{"formula": "Cd5BeS3Se3", "sg": "P3m1", "case": "Cl substituting for S (site 1 of 3), 1 in 12", "xc": "r2SCAN", "calculated largest gap near E_F [eV]": 0.935, "calculated energy separation between the highest filled and lowest empty states [eV]": 0.000}
{"formula": "fluorite-type cobalt disilicide", "sg": "Fm-3m", "case": "(110) slab, 3.8 Å thick", "xc": "SevenNet-0 (machine-learned potential)", "γ_surf [J/m2]": 1.21}
{"formula": "Re2MoO9", "sg": "Cmmm", "xc": "PBEsol", "lattice parameter along the a axis [angstrom]": 7.345, "cell parameter along the b axis [angstrom]": 12.78, "lattice parameter c [angstrom]": 3.770}
{"formula": "In2CO", "sg": "P3m1", "case": "(11-20) slab, 7.4 Å thick", "xc": "PBEsol", "electron affinity (EA) [eV]": 4.91}
{"formula": "In3GaN4", "sg": "Pm", "case": "neutral In-on-Ga antisite (site 2 of 2), 32-atom cell, from the pure elements", "xc": "PBE+D3(BJ)", "remark": "doubtful: it includes the strain energy of another functional's geometry", "E_form [eV]": 0.83}
{"formula": "TaNb2CN2", "sg": "Pm", "xc": "r2SCAN", "remark": "doubtful: it includes the strain energy of another functional's geometry", "Ta3CN2–Nb3CN2 mixing energy (Amm2 endmembers as reference) [meV per atom]": -11.55}
{"formula": "Ta2Mo2SSe7", "sg": "P3m1", "case": "substitutional arsenic impurity at the selenium site (site 4 of 7), 4.76% As substitution", "xc": "r2SCAN+D3(BJ)", "lattice parameter along the a axis [angstrom]": 3.368, "lattice parameter c [angstrom]": 25.56, "mean distance between the dopant and its 3 nearest neighbours [angstrom]": 2.522, "ΔV_atom/V_atom [%]": -0.246}
{"formula": "Si2GeSn", "sg": "P3m1", "xc": "PBE", "density of electronic states g(E) within roughly 0.2 eV on either side of the Fermi level [states/eV per atom]": 0.111}
{"formula": "MgCo2", "sg": "P63/mmc", "case": "Pt substituting for Co (site 2 of 2), 1 in 24", "xc": "PBEsol", "density of electronic states g(E) within roughly 0.4 eV on either side of the Fermi level [states/eV per atom]": 1.107, "spin polarization around the Fermi energy [%]": -48.68, "total spin moment per cell [Bohr magnetons]": 28.37, "maximum spin magnetic moment on a single atom [Bohr magnetons]": 1.356}
{"formula": "TiNiSi2", "sg": "Pmmn", "xc": "LDA", "remark": "without LO-TO splitting", "highest optical phonon frequency at Γ [1/cm]": 449}
{"formula": "NbMoSSe3", "sg": "P3m1", "xc": "PBE+D2", "remark": "doubtful", "density of electronic states g(E) within roughly 0.4 eV on either side of the Fermi level [states/eV per atom]": 0.412}
{"formula": "rock-salt BaO", "sg": "Fm-3m", "xc": "MACE-MPA-0 (machine-learned potential)", "modulus of rigidity (Hill average) [GPa]": 34.24, "Hill Young's modulus E_H [GPa]": 87.14, "single-crystal elastic constant C11 [GPa]": 113.8, "single-crystal elastic constant C12 [GPa]": 38.85, "single-crystal elastic constant C44 [GPa]": 32.24, "Poisson's ratio (Hill)": 0.273, "experiment": "shear modulus = 36.7 GPa (rock salt, 280 K, adiabatic, Hill average of single-crystal constants, ultrasonic pulse), C11 = 121 GPa (rocksalt), C12 = 48.1 GPa (single crystal, 293 K, ultrasonic), C44 = 35.5 GPa (single crystal, 293 K, ultrasonic), Poisson's ratio = 0.297 (isotropic average of measured elastic constants)"}
{"formula": "ScCoSi", "sg": "Pnma", "case": "(010) slab, 5.9 Å thick", "xc": "MACE-MPA-0 (machine-learned potential)", "γ_surf [J/m2]": 1.97}
{"formula": "MgZn2O3", "sg": "P3m1", "case": "(11-20) slab, 6.4 Å thick", "xc": "PBE", "calculated bandgap energy [eV]": 1.88, "experiment": "MgZn2O3 (alloy, P63mc): band gap = 3.99 eV (film, optical transmission)"}
{"formula": "LiInBr2I2", "sg": "P2/m", "case": "Ge substituting for In, 1 in 4", "xc": "SevenNet-l3i5+D3(BJ) (machine-learned potential)", "energy of substitution [eV]": 1.11}
{"formula": "GeCrTe3", "sg": "R-3", "case": "two-dimensional (2D) nanosheet, 1-layer slab", "xc": "HSE06", "calculated bandgap energy [eV]": 1.00, "experiment": "bulk GeCrTe3 (R-3): band gap = 0.6 eV (indirect, approximate)"}
{"formula": "wulfenite (PbMoO4)", "sg": "I41/a", "case": "(001) surface, 12.0 Å film", "xc": "HSE06@PBE", "IP [eV]": 7.75}
{"formula": "ZrSSe", "sg": "Imma", "case": "(110) slab, 5.3 Å thick", "xc": "PBE", "electron affinity (EA) [eV]": 4.66}
{"formula": "MoPBr", "sg": "P6_3mc", "case": "two-dimensional (2D) nanosheet, 1-layer slab", "xc": "LDA", "formation energy [eV/atom]": -0.30}
{"formula": "CoOs5", "sg": "R32", "xc": "optB88-vdW", "density of electronic states g(E) within roughly 0.4 eV on either side of the Fermi level [states/eV per atom]": 0.815}
{"formula": "Li2CaSiO4", "sg": "I-42m", "case": "(100) surface, 7.6 Å film", "xc": "PET-MAD-S 1.6+D3(BJ) (machine-learned potential)", "γ_surf [J/m2]": 1.42}
{"formula": "Mg2Ga3AlO8", "sg": "Cm", "xc": "r2SCAN0", "calculated largest gap near E_F [eV]": 5.551, "calculated energy separation between the highest filled and lowest empty states [eV]": 5.551}
{"formula": "MgLiSn", "sg": "F-43m", "case": "(110) slab, 6.7 Å thick", "xc": "LDA", "density of electronic states g(E) within roughly 0.2 eV on either side of the Fermi level [states/eV per atom]": 0.635}
{"formula": "SrCdAlSi2", "sg": "P3m1", "case": "(11-20) slab, 4.3 Å thick", "xc": "PET-OMat-S (machine-learned potential)", "γ_surf [J/m2]": 0.63}